{"compound": "rutile stannic oxide(100)", "space_group": "P42/mnm, No. 136", "system": "9.7 Å film", "method": "revPBE+D3(BJ)", "theoretical VBM–CBM gap [eV]": 1.46, "experiment": "SnO2 (P42/mnm): band gap = 3.7 eV (n-type)"}
{"compound": "HfZrSiGeO8", "space_group": "I-4", "method": "r2SCAN", "theoretical VBM–CBM gap [eV]": 4.75}
{"compound": "GeSi2N4", "space_group": "P21/m", "system": "(010) surface, 6.0 Å film", "method": "HSE06@PBE", "theoretical VBM–CBM gap [eV]": 2.80}
{"compound": "Al7 In1 N8", "space_group": "P3m1, No. 156", "method": "r2SCAN", "theoretical VBM–CBM gap [eV]": 3.76}
{"compound": "PtGe2 (platinum digermanide)", "system": "(100) film, about 12 Å thick, with Cu for the outermost Ge", "method": "LDA", "theoretical VBM–CBM gap [eV]": 0.00}
{"compound": "hcp palladium(10-10)", "space_group": "P63/mmc, No. 194", "system": "11.8 Å film", "method": "LDA", "theoretical VBM–CBM gap [eV]": 0.00, "experiment": "bulk Pd (Fm-3m): band gap = 0 eV (a metal, no gap)"}
{"compound": "Mo1 S2 Se2 W1", "space_group": "Pm, No. 6", "system": "sheet, 1 layer", "method": "PBE0@PBE", "theoretical VBM–CBM gap [eV]": 2.93, "experiment": "Mo1 S2 Se2 W1 (alloy, P63/mmc): optical gap = 1.74 eV (nanostructure, UV-Vis absorbance)"}
{"compound": "InP (indium(III) phosphide)", "system": "(110) film, about 8 Å thick, with As for the outermost P", "method": "HSE06", "theoretical VBM–CBM gap [eV]": 1.74}
{"compound": "zircon-type hafnium orthosilicate(110)", "system": "11.6 Å film", "method": "HSE06@PBE", "theoretical VBM–CBM gap [eV]": 6.39, "experiment": "bulk HfSiO4 (amorphous): band gap = 6.0 eV"}
{"compound": "Al1 In1 O3(10-10)", "space_group": "P63/mmc, No. 194", "system": "8.5 Å film", "method": "PBEsol", "theoretical VBM–CBM gap [eV]": 1.41}
{"compound": "S1 Te1 Zn2", "space_group": "P3m1, No. 156", "method": "HSE06@PBE", "theoretical VBM–CBM gap [eV]": 1.14, "experiment": "ZnS0.5Te0.5 (alloy): band gap = 2.36 eV"}
{"compound": "Br1 P1 Zn2", "space_group": "P2, No. 3", "method": "LDA", "theoretical VBM–CBM gap [eV]": 0.33}
{"compound": "LiInO2 (lithium indate)", "space_group": "R-3m, No. 166", "method": "HSE06", "theoretical VBM–CBM gap [eV]": 3.92, "experiment": "LiInO2 (tetragonal, I41/amd): band gap = 4.0 eV (powder, UV-vis diffuse reflectance)"}
{"compound": "Hg1 Mg5 S1 Se5", "space_group": "Cm, No. 8", "method": "HSE06@PBE", "theoretical VBM–CBM gap [eV]": 2.52}
{"compound": "GeS (germanium(II) sulfide)", "system": "sheet", "method": "r2SCAN", "theoretical VBM–CBM gap [eV]": 1.47}
{"compound": "MgCdSe2", "space_group": "Cm", "method": "PBE+D3(BJ)", "theoretical VBM–CBM gap [eV]": 1.42}
{"compound": "beta-cristobalite silicon dioxide(110)", "space_group": "I-42d, No. 122", "system": "8.9 Å film", "method": "PBE", "theoretical VBM–CBM gap [eV]": 3.61, "experiment": "bulk SiO2 (amorphous, fused silica): band gap = 9.0 eV (298 K)"}
{"compound": "ZnSiN2 (zinc silicon nitride)", "space_group": "P3m1, No. 156", "method": "r2SCAN", "theoretical VBM–CBM gap [eV]": 1.18}
{"compound": "orthorhombic bismuth fluoride(001)", "system": "7.6 Å film", "method": "PBEsol", "theoretical VBM–CBM gap [eV]": 4.36}
{"compound": "S4 Se2 Zr3", "space_group": "C2/m, No. 12", "method": "HSE06@PBE", "remark": "doubtful: the step to a band edge, which was taken from another method's bands, may not hold here", "theoretical VBM–CBM gap [eV]": 1.33}
{"compound": "KAlMo2O8 (potassium aluminium molybdate)", "space_group": "P-3m1, No. 164", "system": "(10-10) surface plane, 9.7 Å film", "method": "HSE06@PBE", "theoretical VBM–CBM gap [eV]": 2.13}
{"compound": "Al1 As1 Ga1 P1(010)", "space_group": "Cm, No. 8", "system": "11.8 Å film", "method": "HSE06@PBE", "theoretical VBM–CBM gap [eV]": 1.76}
{"compound": "Ca2F3Cl", "space_group": "R3m", "method": "HSE06@PBE", "theoretical VBM–CBM gap [eV]": 7.30}
{"compound": "NbMo5", "space_group": "Cmmm", "system": "(010) surface, 4.5 Å film", "method": "PBE", "theoretical VBM–CBM gap [eV]": 0.00}